Computed values

compound & space group & case & experiment & theory & volume [Å^3/atom] \\
\hline
CSi11 & P3m1 & - & - & r²SCAN & 18.6 \\
La3YO6 & R-3 & -2% biaxial strain in the (0001) plane & - & MACE-MPA-0 (machine-learned potential) & 17.5 \\
Hf3Nb2C5 & R-3m & +1.6% biaxial strain in the (0001) plane & - & MACE-MPA-0 (machine-learned potential) & 12.3 \\
MnFeC2O6 & R-3 & +1.5% biaxial strain in the (0001) plane & - & GGA-PBE & 10.4 \\
RhNi2Cu2 & I4/mmm & - & - & PET-OMat-S (machine-learned potential) & 11.9 \\
Ti3NbIrCu5 & Amm2 & at 8 GPa & - & r²SCAN & 13.4 \\
LiBaAs & P-6m2 & +1.2% biaxial strain in the (0001) plane & - & r²SCAN & 27.9 \\
MgAuP & P-62m & - & - & PET-OMat-S (machine-learned potential) & 17.7 \\
Sc4Al3N7 & C2/m & - & - & PET-OMat-S (machine-learned potential) & 10.3 \\
Ru4Ge3C & R3 & - & - & GGA-PBEsol & 13.4 \\
VNbCN & P3m1 & - & - & r²SCAN & 9.9 \\
HgMg2SeTe2 & I-4m2 & - & - & GGA-PBE & 32.5 \\
ordered PbSe0.5S0.5 & P4/mmm & +0.8% uniaxial strain along [001] & - & CHGNet 0.3.0 (machine-learned potential) & 28.6 \\
rutile TiO2 & - & - & volume = 10.39 Å³/atom (300 K, diffraction) & r²SCAN & 10.4 \\
α-Sc & - & +0.75% biaxial strain in the (10-10) plane & unstrained Sc (P63/mmc): volume = 24.81 Å³/atom (diffraction) & GGA-PBEsol & 23.9 \\
ZnO & P4/mmm & +1.2% biaxial strain in the (001) plane & unstrained ZnO (P63mc): volume = 11.90 Å³/atom (298 K, diffraction) & rVV10 & 14.8 \\